How well do first-principles methods describe NS2 (P42nm)?

### Lattice constant c
| source | value | notes |
|---|---|---|
| r²SCAN+D3(BJ) | 3.748 Å | calculated |
| lab | 3.836 Å | single crystal, single-crystal X-ray diffraction |

### Lattice constant a
| source | value | notes |
|---|---|---|
| r²SCAN+D3(BJ) | 11.14 Å | calculated |
| lab | 11.25 Å | single crystal, single-crystal X-ray diffraction |